First-principles data

formula & symmetry & case & experiment & theory & remark & result \\
\hline
Sc4AuAg2Cd & R-3m & +3% uniaxial strain along [0001] & - & r2SCAN & - & cell parameter a 4.820 Å; c lattice constant 24.48 Å; ρ$_{calc}$ 7.129 g/cc; mean NN distance 2.911 Å; shortest center-to-vertex distance in the Cd coordination polyhedron 3.011 Å; d$_{max}$ from Cd to its first coordination shell 3.343 Å \\
laitakarite (Bi$_4$Se$_3$) & R-3m & - & a = 4.27, c = 40 Å (diffraction) & r2SCAN & - & cell parameter a 4.281 Å; c lattice constant 41.94 Å; ρ$_{calc}$ 8.026 g/cc; mean NN distance 2.956 Å \\
Zr2TiBi & Cmcm & -0.75% uniaxial strain along [001] & - & PBEsol & - & cell parameter a 3.930 Å; b-axis lattice constant 20.11 Å; c lattice constant 4.397 Å; ρ$_{calc}$ 8.393 g/cc; mean NN distance 2.891 Å; shortest center-to-vertex distance in the Zr coordination polyhedron 2.961 Å \\
TaAlSi & P21/m & -0.75% biaxial strain in the (010) plane & - & r2SCAN & - & cell parameter a 8.610 Å; b-axis lattice constant 3.667 Å; c lattice constant 11.60 Å; ρ$_{calc}$ 8.564 g/cc; mean NN distance 2.591 Å; shortest center-to-vertex distance in the Al coordination polyhedron 2.582 Å \\
Pb$_8$Cd$_2$SeS$_5$Te$_4$ & Cm & - & - & PBEsol & - & cell parameter a 34.91 Å; b-axis lattice constant 4.262 Å; c lattice constant 7.414 Å; ρ$_{calc}$ 7.944 g/cc; mean NN distance 2.943 Å; lattice angle β of the conventional cell 93.98 deg \\
alpha-CF$_4$ & - & at a pressure of 4 GPa & CF4 (C2/c): a = 8.435, b = 4.32, c = 8.48 Å (diffraction, on the paper's own axes) & HSE06+D3 & doubtful: two programs disagree under rVV10 & cell parameter a 7.952 Å; b-axis lattice constant 3.931 Å; c lattice constant 7.963 Å; volumetric change -21.70 % \\
C22H18Cl2N2Pd & P-1 & - & a = 6.586, b = 7.314, c = 10.724 Å (single crystal, 200 K, single-crystal X-ray diffraction, on the paper's own axes) & r2SCAN+D3(BJ) & - & cell parameter a 6.495 Å; c lattice constant 10.67 Å; ρ$_{calc}$ 1.790 g/cc; mean NN distance 1.197 Å; shortest center-to-vertex distance in the Pd coordination polyhedron 2.019 Å; d$_{max}$ from Pd to its first coordination shell 2.019 Å \\
MgIn$_2$HfO$_6$ & R-3 & - & - & HSE06 & - & cell parameter a 5.412 Å; c lattice constant 14.63 Å; ρ$_{calc}$ 7.093 g/cc; mean NN distance 2.085 Å; shortest center-to-vertex distance in the O coordination polyhedron 2.081 Å; d$_{max}$ from O to its first coordination shell 2.361 Å \\
C3H6CrN2O6 & P21/m & - & - & r2SCAN+rVV10 & doubtful: two programs disagree under rVV10 & cell parameter a 7.468 Å; shortest center-to-vertex distance in the Cr coordination polyhedron 1.561 Å; d$_{max}$ from Cr to its first coordination shell 1.561 Å \\
C$_{17}$H$_{15}$NO$_4$ & P1 & - & a = 6.472, b = 7.728, c = 7.996 Å (single crystal, 293.15 K, single-crystal X-ray diffraction, on the paper's own axes) & r2SCAN+D3(BJ) & - & cell parameter a 6.138 Å; b-axis lattice constant 7.547 Å; c lattice constant 7.910 Å; ρ$_{calc}$ 1.442 g/cc; mean NN distance 1.122 Å \\
PtNi3Si2 & P-6m2 & - & - & r2SCAN & - & cell parameter a 3.998 Å; c lattice constant 5.151 Å; ρ$_{calc}$ 9.950 g/cc; mean NN distance 2.351 Å; shortest center-to-vertex distance in the Pt coordination polyhedron 2.308 Å; d$_{max}$ from Pt to its first coordination shell 2.678 Å \\
W2Mo2CrC5 & Pm & Amm2 order with 25% unlike pairs & - & r2SCAN & - & cell parameter a 2.884 Å; b-axis lattice constant 2.799 Å; c lattice constant 12.50 Å; ρ$_{calc}$ 11.13 g/cc; mean NN distance 2.159 Å \\
ZrTiVSe6 & Cm & - & - & r2SCAN+D3(BJ) & - & cell parameter a 16.16 Å; b-axis lattice constant 3.578 Å; c lattice constant 7.573 Å; ρ$_{calc}$ 5.278 g/cc; mean NN distance 2.550 Å; lattice angle β of the conventional cell 107.4 deg \\
GaSiP & R3m & - & - & r2SCAN & - & cell parameter a 3.842 Å; c lattice constant 28.46 Å; ρ$_{calc}$ 3.526 g/cc; mean NN distance 2.327 Å \\
BeHg3Te3S & R3m & - & - & r2SCAN & - & cell parameter a 8.755 Å; c lattice constant 10.63 Å; ρ$_{calc}$ 7.240 g/cc; mean NN distance 2.466 Å \\
C5H14ClN3 & P21/c & - & a = 6.969 Å (120 K, X-ray diffraction, on the paper's own axes) & HSE06+D3 & - & cell parameter a 6.978 Å; b-axis lattice constant 12.86 Å; c lattice constant 10.01 Å; ρ$_{calc}$ 1.267 g/cc; mean NN distance 1.160 Å; lattice angle β of the conventional cell 117.8 deg \\
TaMnSe$_5$ & P2$_1$/m & ISPIN = 1 & - & r2SCAN+rVV10 & - & cell parameter a 9.131 Å; b-axis lattice constant 3.482 Å; c lattice constant 10.56 Å; ρ$_{calc}$ 7.229 g/cc; mean NN distance 2.419 Å \\
Ge$_4$SiC$_3$ & P-6m2 & - & - & r2SCAN+rVV10 & - & cell parameter a 3.444 Å; c lattice constant 14.26 Å; ρ$_{calc}$ 4.020 g/cc; mean NN distance 1.989 Å \\
CrMn$_3$Ni$_2$ & Amm2 & (001) plane strained biaxially by +0.8% & - & r2SCAN & - & cell parameter a 4.060 Å; b-axis lattice constant 2.435 Å; c lattice constant 12.89 Å; ρ$_{calc}$ 8.709 g/cc; mean NN distance 2.426 Å; shortest center-to-vertex distance in the Mn coordination polyhedron 2.414 Å \\
Cl & Pbca & at a pressure of 6 GPa & Cl2 (orthorhombic, Cmce) at ambient pressure: density 2.09 g/cm³ & HSE06+D3 & - & cell parameter a 6.589 Å; b-axis lattice constant 6.450 Å; c lattice constant 8.111 Å; ρ$_{calc}$ 2.733 g/cc; mean NN distance 1.962 Å; shortest center-to-vertex distance in the Cl coordination polyhedron 1.962 Å \\
NbW$_3$Ni$_4$Ge$_4$ & Pm & (001) plane strained biaxially by +1.5% & - & r2SCAN & - & cell parameter a 6.340 Å; b-axis lattice constant 3.682 Å; c lattice constant 7.085 Å; ρ$_{calc}$ 11.74 g/cc; mean NN distance 2.422 Å; shortest center-to-vertex distance in the Ni coordination polyhedron 2.294 Å \\
Ag$_2$Al & Cmmm & uniaxial [010] strain of +0.5% & unstrained Ag2Al (Mg type (hP2), P63/mmc): density 8.12 g/cm³ & r2SCAN & - & cell parameter a 4.191 Å; b-axis lattice constant 12.54 Å; c lattice constant 3.761 Å; ρ$_{calc}$ 8.155 g/cc; mean NN distance 2.783 Å; shortest center-to-vertex distance in the Al coordination polyhedron 2.771 Å \\
AgAu5Sn4Sb4 & P-1 & at 1 GPa & - & r2SCAN & - & cell parameter a 6.792 Å; b-axis lattice constant 6.802 Å; c lattice constant 8.471 Å; ρ$_{calc}$ 10.09 g/cc; mean NN distance 2.748 Å; shortest center-to-vertex distance in the Sb coordination polyhedron 2.706 Å \\
W$_2$Re$_2$S$_7$Se & P3m1 & at a pressure of 2 GPa & - & r2SCAN+D3(BJ) & - & cell parameter a 3.164 Å; c lattice constant 24.16 Å; ρ$_{calc}$ 8.274 g/cc; mean NN distance 2.401 Å; ⟨d⟩ from the W site to its 6 NNs 2.402 Å \\